formula  symmetry  case  method  result  expt.
Ba2HfOS3  Immm  (010) surface, 7.5 Å film  TM  electron affinity χ 2.7 eV  -
Ag3Cu2  P4/nmm  (101) surface, 5.6 Å film  r2SCAN meta-GGA  DOS near EF (about ±0.2 eV) 0.273 states/eV per atom  -
langasite-type Ca3Al3Si2NbO14  -  Ge at the Al position, 1 in 6  DD-RSH-CAM  computed widest gap in the density of states around EF 5.082 eV; computed energy gap between occupied and unoccupied states 0.350 eV; total spin magnetic moment of the cell 1 μ_B; largest single-site spin moment (m_max) 0.262 μ_B  -
kesterite copper zinc germanium sulfide  I-4  Se at the Ge position, 1 in 4  r²SCAN0  computed widest gap in the density of states around EF 1.707 eV; computed energy gap between occupied and unoccupied states 1.707 eV  undoped Cu2ZnGeS4 (I-4): band gap 2.25 eV (single crystal, spectroscopic ellipsometry at room temperature)